ordered Ba0.5Ca0.5F2 [P4/mmm], +3% biaxial strain parallel to (001), zero out-of-plane strain; TPSS; calculated band gap 6.8 eV
LaAlO3 [P3m1]; HSE; calculated band gap 3.9 eV [lab value: LaAlO3 (R-3c): band gap 5.6 eV (single crystal, optical measurement)]
SrAg5 [P6/mmm]; vdW-DF-cx; calculated band gap 0.0 eV
AgCuBr2 [P-4m2]; HSE; calculated band gap 2.2 eV
ordered Sn0.75Ge0.25O2 [I-42m], +2.4% biaxial strain parallel to (001), zero out-of-plane strain; GGA-PBE; calculated band gap 0.5 eV
VSn2S6, two-dimensional (2D) nanosheet, -1% in-plane biaxial strain; DFT-LDA; calculated band gap 0.0 eV
β-Ga2O3 [C2/m], +0.75% isotropic strain within the (010) plane; GGA-PBEsol; calculated band gap 2.1 eV [lab value: unstrained Ga2O3 (β, C2/m): band gap 4.7 eV (approximate)]
SrBaHf2O6 [P4/mmm]; GGA-PBEsol; calculated band gap 3.5 eV
ordered Ta0.5Nb0.5O2, two-dimensional (2D) nanosheet; GGA-PBEsol; calculated band gap 0.0 eV
TlAg3Se2 [C2/m], -0.8% isotropic strain within the (001) plane; HSE06@PBE; calculated band gap 1.0 eV
HfMoCN [P3m1], -2.4% isotropic strain within the (0001) plane; optB86b-vdW; calculated band gap 0.0 eV
MgZn5O6 [Cm]; HSE06@PBE; calculated band gap 2.8 eV
3C-SiC [F-43m]; GW (G0W0@PBE); calculated band gap 2.2 eV [lab value: band gap 2.2 eV (3C, 298 K)]
H-LaBO3; HSE; calculated band gap 6.3 eV
AsSbSeTe2 [R3m]; r2SCAN0 (remark: doubtful: the step to a band edge, which was taken from another method's bands, may not hold here); calculated band gap 0.8 eV
SbBN2 [Pmmn]; GGA-PBE; calculated band gap 0.0 eV
CrTi2VC4 [C2/m], +1.6% biaxial strain parallel to (100), zero out-of-plane strain; DFT-LDA; calculated band gap 0.0 eV
Zr3Se2S4 [P-1]; HSE06@PBE; calculated band gap 1.6 eV
ordered Ta0.5Nb0.5C [P-1]; MS2; calculated band gap 0.0 eV
BHfN2Cl [I-4m2]; HSEsol; calculated band gap 4.1 eV
WSTe [P-3m1], -2.25% isotropic strain within the (0001) plane; DFT-LDA; calculated band gap 0.3 eV
Zn3S2Se [P3m1], -1% isotropic strain within the (0001) plane; GGA-PBEsol; calculated band gap 1.4 eV
Tl2TeCl6 [Fm-3m], uniaxial [001] strain of +1%; GW (G0W0@PBE); calculated band gap 3.3 eV
WVS4 [Cmmm]; HSE; calculated band gap 0.0 eV
NaMgBi [P4/nmm]; revTPSS; calculated band gap 0.3 eV
In3GaTeSe3 [P3m1], uniaxial ε_[11-20] = +2%, ε⊥ = 0; PBE0; calculated band gap 1.5 eV
HfPtSi [F-43m], P = 16 GPa; r²SCAN; calculated band gap 1.6 eV
petedunnite (CaZnSi2O6); PBE0@PBE; calculated band gap 7.1 eV
Ba2SrHf3O9 [Cmmm], P = 20 GPa; GGA-PBE; calculated band gap 3.9 eV
ZrTi3Si3Ge [Pm]; optB86b-vdW; calculated band gap 0.0 eV
Ti3Ru5RhAl3 [P4mm], uniaxial [100] strain of +4.5%; revPBE; calculated band gap 0.0 eV
CdHgSTe [P3m1], uniaxial [0001] strain of +2.4%; HSE; calculated band gap 0.3 eV